Calculated properties

compound; space group; measured; functional; remark; ω_max(Γ) [cm⁻¹]
ordered Sn₀.₇₅Ge₀.₂₅S; #6; -; r2SCAN+rVV10; without LO-TO splitting; 307
lanthanum scandium indium oxide (La₂ScInO₆); #14; -; DFT (r2SCAN); without LO-TO splitting; 643
linnaeite (cobalt(II,III) sulfide); -; Co3S4 (cubic thiospinel, Fd-3m): highest zone-centre phonon 389 cm⁻¹ (film, Raman spectroscopy); DFT (r2SCAN); without LO-TO splitting; 392
BaBi₃Fe₃O₁₂Ti; #146; -; r2SCAN+U; without LO-TO splitting; 757